Zr3Ta2C5 (zirconium tantalum carbide) in No. 166; GGA-PBE; volume: 12.2 Å³/atom
Li5Al4 intermetallic in No. 164; GGA-PBEsol; volume: 15.9 Å³/atom
LiY3S3TeSe in No. 174; GGA-PBEsol; volume: 35.5 Å³/atom
Si3Ge5 in P-43m; PET-MAD-S 1.6 (machine-learned potential); volume: 21.8 Å³/atom
BaSr2Ca15 intermetallic in No. 12; r²SCAN; volume: 45.6 Å³/atom
ordered Ba0.5Sr0.5PtSb3 in No. 38; MACE-MPA-0 (machine-learned potential); volume: 28.3 Å³/atom
ZnCd2F2Br4 in I4/mmm; LDA; volume: 28.6 Å³/atom
BaSrAg4O4 in I-4m2; MACE-MPA-0 (machine-learned potential); volume: 18.7 Å³/atom
In2O3 in C2/m; GGA-PBEsol; volume: 13.1 Å³/atom; vs observed: In2O3 (R-3c): volume = 12.61 Å³/atom (diffraction)
Ge3Si3N8 in R-3m; GGA-PBE; volume: 9.4 Å³/atom
ordered PbGe0.5Si0.5 in No. 25; LDA; volume: 29.3 Å³/atom
ordered Sn0.5Si0.25Ge0.25O2 in No. 47; BLYP; volume: 11.5 Å³/atom
InGaSc3AlN6 in No. 8; PET-OMat-S (machine-learned potential); volume: 13.6 Å³/atom
zinc-blende mercury selenide; SevenNet-l3i5 (machine-learned potential); volume: 30.9 Å³/atom; vs observed: volume = 28.07 Å³/atom (diffraction)
ordered Mg0.5Zn0.5S0.75Te0.25 in No. 38; r²SCAN; volume: 23.3 Å³/atom
ReCrO6 (rhenium chromium oxide) in No. 123; GGA-PBE (remark: doubtful); volume: 12.8 Å³/atom
Ru2Ni3Si10 in Immm; LDA; volume: 13.5 Å³/atom
Ga6PN5 in No. 8; MACE-MPA-0 (machine-learned potential); volume: 13.7 Å³/atom
defect chalcopyrite cadmium gallium selenide; PET-OMAD-S (machine-learned potential); volume: 25.3 Å³/atom; vs observed: volume = 25.28 Å³/atom (diffraction)
Ag3Pt intermetallic in No. 221; GGA-PBEsol; volume: 16.1 Å³/atom
HfTiO4 in Pc; MACE-MPA-0 (machine-learned potential); volume: 11.1 Å³/atom
cubic indium nitride; LDA; volume: 15.4 Å³/atom; vs observed: InN (P63mc): volume = 15.39 Å³/atom (diffraction)
ordered Ge0.5Si0.5O2 in No. 113; GGA-PBEsol; volume: 8.7 Å³/atom
NaInO2 in R-3m; PET-OMat-S (machine-learned potential); volume: 12.9 Å³/atom
Pd3Sb4 (palladium antimonide) in No. 12; WC; volume: 21.5 Å³/atom
GeTi2O6 in C2; rigid-ion Morse (force field) (remark: doubtful); volume: 18.5 Å³/atom
TiMoGe2Si2 in No. 5; GGA-PBEsol; volume: 14.3 Å³/atom
In6Se5S in No. 8; r²SCAN+rVV10; volume: 28.9 Å³/atom
ordered InP0.8As0.2 in No. 160; r²SCAN; volume: 26.3 Å³/atom
ordered SnS1.5Te0.5 in No. 166; GGA-PBEsol; volume: 25.5 Å³/atom
CdO in F-43m; SCAN; volume: 16.4 Å³/atom; vs observed: CdO (Fm-3m): volume = 12.94 Å³/atom (diffraction)
Pd3PtGe2Si2 in No. 6; GGA-PBEsol; volume: 15.3 Å³/atom